Compound; Space group; System; measured; Method; Remark; Result
cubic VPt3; Pm-3m, cubic; Ni incorporated on the Pt sublattice, 1/24 substitution; -; DFT (r2SCAN); doubtful; "length of lattice vector a 3.887 angstrom; average nearest-neighbor distance at the 12-coordinate dopant site 2.710 angstrom; volume change per atom -0.854 %"
monoclinic In2Ga4As5Sb; C2, monoclinic; Ge incorporated on the As sublattice (site 1 of 3), 1/10 substitution; -; DFT (r2SCAN); -; "length of lattice vector a 17.77 angstrom; lattice parameter b 5.889 angstrom; c-axis length 5.861 angstrom; average nearest-neighbor distance at the 4-coordinate dopant site 2.502 angstrom; volume change per atom 0.153 %"
tetragonal Li2VGeO5; P4/nmm, tetragonal; Sn incorporated on the Ge sublattice, 1/4 substitution; -; DFT (r2SCAN); -; "length of lattice vector a 6.571 angstrom; c-axis length 4.548 angstrom; average nearest-neighbor distance at the 4-coordinate dopant site 1.938 angstrom; volume change per atom 2.909 %"
hexagonal Mn; P6/mmm, hexagonal; -; Mn (α, I-43m): density 7.43 g/cm³ (298 K); DFT (PBEsol); -; "length of lattice vector a 3.851 angstrom; c-axis length 2.426 angstrom; density ρ 8.786 g/cm3; avg. NN distance rNN 2.291 angstrom; mean interatomic distance between manganese and its 11 nearest neighbouring atoms 2.457 angstrom"
orthorhombic NiPS; Pca21, orthorhombic; -; -; DFT (r2SCAN); -; "length of lattice vector a 5.524 angstrom; lattice parameter b 5.566 angstrom; c-axis length 5.502 angstrom"
orthorhombic La3Pt4Ge4; Immm, orthorhombic; -; -; DFT (r2SCAN); -; "length of lattice vector a 4.316 angstrom; lattice parameter b 4.366 angstrom; c-axis length 24.99 angstrom"
Pd3Au4Cu; C2/m; -; -; DFT (r2SCAN); -; "length of lattice vector a 8.713 angstrom; lattice parameter b 4.055 angstrom; c-axis length 8.078 angstrom; density ρ 15.37 g/cm3; avg. NN distance rNN 2.763 angstrom; conventional-cell β 117.6 deg"
tetragonal La2MnIr3P4; P-4m2, tetragonal; Mo incorporated on the Mn sublattice, 1/4 substitution; -; DFT (r2SCAN); -; "length of lattice vector a 4.230 angstrom; c-axis length 9.679 angstrom; volume change per atom 3.179 %"
CuAu-type NiPt; -; Li incorporated on the Pt sublattice, 1/16 substitution; -; DFT (r2SCAN); -; "length of lattice vector a 2.699 angstrom; c-axis length 3.581 angstrom; average nearest-neighbor distance at the 12-coordinate dopant site 2.617 angstrom; volume change per atom -0.551 %"
stannite Cu2HgGeS4; I-42m, tetragonal; Au incorporated on the Ge sublattice, 1/4 substitution; -; DFT (r2SCAN); -; "length of lattice vector a 5.490 angstrom; c-axis length 10.65 angstrom; average nearest-neighbor distance at the 4-coordinate dopant site 2.403 angstrom; volume change per atom 0.889 %"
hexagonal ordered Cu6In0.5Ga0.5Sn; P-6m2, hexagonal; -; -; DFT (r2SCAN); doubtful: the k-mesh, or the interpolation on it, may be too coarse; "length of lattice vector a 5.390 angstrom; c-axis length 8.612 angstrom"
rhombohedral CaSnO3; R-3, rhombohedral; Sr incorporated on the Ca sublattice, 1/6 substitution; -; hybrid DFT (HSE06); -; "length of lattice vector a 5.520 angstrom; c-axis length 15.49 angstrom; average nearest-neighbor distance at the 6-coordinate dopant site 2.506 angstrom; volume change per atom 1.550 %"
RuRh2Co; P4/mmm; -; -; DFT (PBEsol); -; "length of lattice vector a 2.649 angstrom; c-axis length 7.288 angstrom; density ρ 11.88 g/cm3; avg. NN distance rNN 2.593 angstrom; minimum interatomic distance 2.574 angstrom"
stannite Cu2CdSnS4; I-42m; As substituting for Cd, 1 in 4; -; DFT (r2SCAN); -; "length of lattice vector a 5.647 angstrom; c-axis length 10.70 angstrom; average nearest-neighbor distance at the 4-coordinate dopant site 2.509 angstrom; volume change per atom 0.519 %"
FeAl3Si2; Pbcn; Mn substituting for Fe, 1 in 4; -; DFT (r2SCAN); -; "length of lattice vector a 6.049 angstrom; lattice parameter b 6.057 angstrom; c-axis length 9.367 angstrom; average nearest-neighbor distance at the 10-coordinate dopant site 2.462 angstrom; volume change per atom 0.568 %"
rock-salt HfN; Fm-3m, cubic; Li incorporated on the Hf sublattice, doped with 25% lithium; -; DFT (r2SCAN); -; "length of lattice vector a 4.441 angstrom; average nearest-neighbor distance at the 6-coordinate dopant site 2.220 angstrom; volume change per atom -4.634 %"
tetragonal Ru3CoAl4; P4/mmm, tetragonal; Ni incorporated on the Co sublattice, 1/4 substitution; -; DFT (r2SCAN); -; "length of lattice vector a 2.956 angstrom; c-axis length 11.76 angstrom; average nearest-neighbor distance at the 8-coordinate dopant site 2.542 angstrom; volume change per atom 0.254 %"
cubic TaW7; Pm-3, cubic; Hf incorporated on the Ta sublattice, 1/8 substitution; -; DFT (r2SCAN); -; "length of lattice vector a 5.084 angstrom; average nearest-neighbor distance at the 12-coordinate dopant site 2.867 angstrom; volume change per atom 0.208 %"
orthorhombic FePt2Cu; Pmmm, orthorhombic; Mn incorporated on the Fe sublattice, 1/8 substitution; -; DFT (PBEsol); -; "length of lattice vector a 3.567 angstrom; lattice parameter b 3.872 angstrom; c-axis length 3.892 angstrom; average nearest-neighbor distance at the 12-coordinate dopant site 2.682 angstrom; volume change per atom 0.280 %"
tetragonal SrZr2Pt2; I4/mmm, tetragonal; -; -; DFT (r2SCAN); -; "length of lattice vector a 4.689 angstrom; c-axis length 10.83 angstrom"
rhombohedral Sn2Te3; R-3m, rhombohedral; -; -; r2SCAN+rVV10; -; "length of lattice vector a 4.252 angstrom; c-axis length 30.25 angstrom"
tetragonal TiTe; I41md, tetragonal; -; -; DFT (r2SCAN); -; "length of lattice vector a 3.652 angstrom; c-axis length 12.73 angstrom"
rhombohedral SrLa2SnO6; R3, rhombohedral; -; -; DFT (PBEsol); -; "length of lattice vector a 5.980 angstrom; c-axis length 15.06 angstrom"
CaScAu4Al2; R-3m; Ga substituting for Al, 1 in 8; -; DFT (r2SCAN); -; "length of lattice vector a 4.505 angstrom; c-axis length 26.46 angstrom; average nearest-neighbor distance at the 6-coordinate dopant site 2.759 angstrom; volume change per atom 0.703 %"
orthorhombic Li2SiO3; Cmc21, orthorhombic; -; a = 9.394, b = 5.404, c = 4.649 Å (298 K, diffraction, on the paper's own axes); DFT (r2SCAN); -; "length of lattice vector a 9.348 angstrom; lattice parameter b 5.358 angstrom; c-axis length 4.657 angstrom"
tetragonal Zr4NbAu3; P4/mmm, tetragonal; -; -; DFT (r2SCAN); -; "length of lattice vector a 3.311 angstrom; c-axis length 14.56 angstrom"
tetragonal CsCu4Se3; P4/mmm, tetragonal; -; a = 4.09, c = 10.07 Å; DFT (r2SCAN); -; "length of lattice vector a 4.073 angstrom; c-axis length 10.19 angstrom"
tetragonal Hf5CN4; I4/mmm, tetragonal; -; -; DFT (r2SCAN); -; "length of lattice vector a 3.214 angstrom; c-axis length 22.79 angstrom"
rhombohedral MnPt2Sn4; R-3m, rhombohedral; -; -; DFT (r2SCAN); -; "length of lattice vector a 4.373 angstrom; c-axis length 27.38 angstrom"
rhombohedral CrRu2Sn; R-3m, rhombohedral; Ga incorporated on the Sn sublattice, 1/8 substitution; -; DFT (r2SCAN); -; "length of lattice vector a 4.360 angstrom; c-axis length 10.67 angstrom; average nearest-neighbor distance at the 8-coordinate dopant site 2.617 angstrom; volume change per atom -1.265 %"
hexagonal Ti3Se4; P63/m, hexagonal; W incorporated on the Ti sublattice, 1/12 substitution; -; DFT (r2SCAN); -; "length of lattice vector a 9.843 angstrom; c-axis length 3.577 angstrom; average nearest-neighbor distance at the 6-coordinate dopant site 2.606 angstrom; volume change per atom -0.923 %"
In6NAs5; Cm; Se substituting for As (site 2 of 3), 1 in 15; -; DFT (PBEsol); -; "length of lattice vector a 7.212 angstrom; lattice parameter b 12.56 angstrom; c-axis length 7.185 angstrom; average nearest-neighbor distance at the 4-coordinate dopant site 2.731 angstrom; volume change per atom 0.692 %"